Calculated properties

Formula  Space group  Case  Functional  Remark  Static dielectric constant ε0  measured
AlInYN3  #12  -  DFT (PBEsol)  -  38.8  -
CaNa2OF2  #123  -1% biaxial strain in the (001) plane  DFT (PBEsol)  -  6.0  -
Al2GaAs3  #156  +0.8% uniaxial strain along [1-100]  DFT (PBEsol)  doubtful  13.1  -
AlGaPAs  #25  -  DFT (PBEsol)  -  12.5  -
sphalerite zinc telluride  -  +1% biaxial strain in the (001) plane  DFT (PBE)  doubtful  12.3  unstrained ZnTe (F-43m): static permittivity = 10.1
Cd3MgSe4  #38  -  DFT (PBE)  doubtful  10.4  -
fluorite-type silica  -  -  DFT (PBE)  doubtful  43.4  SiO2 (amorphous): static permittivity = 3.78 (298 K)
GeSiO4  #65  +1.6% uniaxial strain along [100]  DFT (PBEsol)  -  12.7  -